TiSiC2 (P3m1), +3% biaxial strain in the (0001) plane, other dimensions held / GW (G0W0 from PBEsol) / theoretical minimum vertical band gap 1.930 eV
RbSbF6 (R-3), on the lattice of CsSbF6 / PBE0@PBE / theoretical minimum vertical band gap 8.183 eV
CaMoO6Sr2 (Fm-3m, #225) / GW (G0W0 from PBE) / theoretical minimum vertical band gap 3.514 eV [experimental value: CaMoO6Sr2 (P21/c): band gap 2.7 eV (powder, diffuse reflectance)]
Se5S (P1), -2% uniaxial strain along [001] / HSE06@PBE / theoretical minimum vertical band gap 1.970 eV